Calculated properties

Compound  Symmetry  experiment  Method  Remark  Volume [Å³ per atom]
simple cubic elemental selenium  -  Se (P21/c): volume = 29.25 Å³/atom (150 K, diffraction)  MACE-MPA-0 (machine-learned potential)  -  23.5
NbGe2  P6222  -  GGA-PBE  -  16.4
Cs4BiNbBr3Cl9  Cm  -  MACE-MPA-0 (machine-learned potential)  doubtful: it relaxed to a cell whose proportions differ from the given one's by over 8%  40.7
alpha-TiO  C2/m  volume = 10.80 Å³/atom (diffraction)  MACE-MPA-0 (machine-learned potential)  -  10.9